Calculated properties

formula	symmetry	case	theory	remark	volume [Å³/atom]	lab value
SnSiGe2	Cm	(001) biaxial strain, ε = +1%	PET-OMat-S (machine-learned potential)	-	26.0	-
rocksalt scandium nitride	-	-	rev-vdW-DF2	-	11.3	volume 11.46 Å³/atom (diffraction)
CuNiAl	Pmmm	-	PET-OMat-S (machine-learned potential)	-	14.4	-
MnFe3	P4/mmm	+2% biaxial strain in the (110) plane	RPBE	-	11.7	-
cassiterite (tin dioxide)	-	-	RPBE	-	12.9	volume 11.91 Å³/atom (diffraction)
LaO (lanthanum monoxide)	Fm-3m	-	PET-OMat-S (machine-learned potential)	-	17.2	-
dhcp Al	P63/mmc	-	r²SCAN	-	15.9	Al (Fm-3m): volume 16.41 Å³/atom (diffraction)
BaSrTi2O6 (BST50)	R3m	-	rigid-ion Morse (force field)	doubtful	12.5	-